Within HSE06, monoclinic Ag<sub>2</sub>HgSiSTe<sub>3</sub> (Cm) is found to have a lattice constant a of 9.149 Å, a lattice constant b of 8.669 Å, a lattice constant c of 7.444 Å, a density of 5.983 g/cm³, a mean distance to the nearest neighbour of 2.458 Å and a β of the conventional cell of 126.1 °.
hexagonal RbSrSb (P6<sub>3</sub>/mmc) (on the lattice of KSrSb) was studied in PBEsol, where its shear modulus (Hill average) equals 20.69 GPa, its Young's modulus (Hill average) equals 50.83 GPa, its elastic constant C11 equals 62.89 GPa, its elastic constant C12 equals 23.93 GPa and its elastic constant C13 equals 16.55 GPa.
Within LDA, Hf2Ag5 (I4/mmm) is found to have a calculated band gap of 0.0 eV.
orthorhombic ZnHg<sub>4</sub>SeTe<sub>4</sub> (Imm2) was studied in PET-OMAD-S (machine-learned potential), where its lowest optical phonon at the zone centre (negative if imaginary) equals 12.17 cm⁻¹.
Within PET-OMAD-S (machine-learned potential), rhombohedral CaInI<sub>3</sub> (R3m) (remark: without LO-TO splitting) is found to have a top optical phonon of 173 cm⁻¹.
orthorhombic La<sub>4</sub>Ge<sub>2</sub>SSe (Cmmm) (at 1 GPa) was studied in PBEsol, where its density of states within about 0.2 eV of the Fermi level equals 0.310 states/eV per atom.
Within PBEsol+D3, tetragonal BeZnSn<sub>2</sub>As<sub>4</sub> (I-42m) is found to have a volume of 23 Å³ per atom.
Within PET-MAD-S 1.6 (machine-learned potential), rhombohedral Ga<sub>4</sub>As<sub>3</sub>Sb (R3m) is found to have a volume of 24 Å³ per atom.
Within r2SCAN, tetragonal Lu<sub>5</sub>Se<sub>4</sub>S (I4/mmm) is found to have an energy of formation of -1.8 eV per atom.
B19 WIr (Pmma) was studied in r2SCAN, where its lattice constant a equals 4.452 Å, its lattice constant b equals 2.769 Å, its lattice constant c equals 4.826 Å, its density equals 20.99 g/cm³, its mean distance to the nearest neighbour equals 2.720 Å and its shortest distance from Ir to its first shell of neighbours equals 2.720 Å. When it is measured, a = 4.452, b = 2.76, c = 4.811 Å (on the paper's own axes).
KAgHgS2 (C2/m) (+1.5% biaxial strain in the (010) plane) was studied in HLE16, where its calculated smallest direct gap equals 1.494 eV.
Within MVS, TaCo2Al (Fm-3m) (-1% biaxial strain in the (001) plane) is found to have a density of states within about 0.2 eV of the Fermi level of 0.206 states/eV per atom, a mean Fermi velocity of 4.472 10⁵ m/s, a spin polarisation near the Fermi level of 99.22 % and a largest spin moment on one atom of 1.174 μB. When unstrained TaCo2Al (Fm-3m) is measured, the ordered moment is 0.75 μB (for Co).
A nanosheet of tantalum disulfide (TaS<sub>2</sub>) was studied in r2SCAN (remark: without LO-TO splitting), where its top optical phonon equals 374 cm⁻¹.
trigonal CaYPd<sub>2</sub>As<sub>2</sub> (P-3m1) was studied in r2SCAN, where its calculated band gap equals 0.0 eV.
monoclinic Bi<sub>4</sub>STe<sub>5</sub> (Cm) (+1.5% shear strain between [010] and [001]) was studied in r²SCAN-L, where its calculated band gap equals 0.7 eV.
tetragonal Ca<sub>2</sub>LuPt<sub>7</sub>P<sub>3</sub> (I-4m2) was studied in r²SCAN+SOC, where its volume equals 17 Å³ per atom.
Within r2SCAN, tetragonal Y<sub>5</sub>LiIn<sub>4</sub> (P4/mmm) (at 3 GPa) is found to have a change in volume of -4.901 %.
monoclinic Cu<sub>4</sub>CrTe<sub>3</sub>Se (Cm) was studied in MACE-MPA-0 (machine-learned potential), where its energy of formation equals -0.1 eV per atom.
Within LDA, KSe3 (C2) is found to have a volume of 28 Å³ per atom.
Within PET-OMAD-S (machine-learned potential), tetragonal Mo<sub>3</sub>GeSi<sub>5</sub> (I4mm) (-1% biaxial strain in the (110) plane) is found to have an energy relative to the unstrained cell of 4.222 meV/atom and a mean in-plane stress, positive in tension of -5.162 GPa.
tetragonal molybdenum trisulfide (MoS<sub>3</sub>) (P-42<sub>1</sub>m) was studied in PBEsol, where its volume equals 25 Å³ per atom.
PbAl2SnO6 (Amm2) was studied in PBEsol, where its energy of formation equals -2.1 eV per atom.
Within r²SCAN+rVV10, monoclinic Cu<sub>3</sub>AuAg<sub>2</sub>Zn<sub>8</sub> (Pm) is found to have a calculated band gap of 0.0 eV.
hexagonal PtCu<sub>15</sub> (P-6m2) was studied in optPBE-vdW, where its volume equals 12 Å³ per atom.
Within PET-MAD-S 1.6 (machine-learned potential), hexagonal BaSrO<sub>2</sub> (P-6m2) (-1% uniaxial strain along [11-20]) is found to have a volume of 19 Å³ per atom.
Within rev-vdW-DF2, CH4N2S (P4/nmm) is found to have an elastic constant C33 of 50.24 GPa, an elastic constant C44 of 5.99 GPa and a Poisson's ratio (Hill average) of 0.329.
Within r²SCAN+D3(BJ), monoclinic AgH<sub>4</sub>C<sub>2</sub>N<sub>3</sub>Se<sub>2</sub> (P2<sub>1</sub>/c) is found to have a lowest optical phonon at the zone centre (negative if imaginary) of 21.41 cm⁻¹, a mean electronic relative permittivity of 3.896 and a long-wavelength refractive index (mean over directions) of 1.974.
triclinic Mg<sub>2</sub>Cd<sub>4</sub>Se<sub>5</sub>S (P1) (on the lattice of Mg2Hg4Se5S) was studied in vdW-DF, where its calculated smallest direct gap equals 1.417 eV.
trigonal La<sub>2</sub>CI<sub>2</sub> (P-3m1) was studied in r²SCAN+D3(BJ), where its mean electron mass equals 0.57 electron masses.
Within EAM (force field), Ti2MoNi (P4/mmm) is found to have a bulk modulus of 139 GPa.
hexagonal ScZrN (P-6m2) was studied in r2SCAN, where its energy of formation equals -1.4 eV per atom.
orthorhombic Fe<sub>3</sub>Pd<sub>2</sub>Ni (Imma) (+1.6% biaxial strain in the (001) plane) was studied in PET-OMat-S (machine-learned potential), where its volume equals 13 Å³ per atom.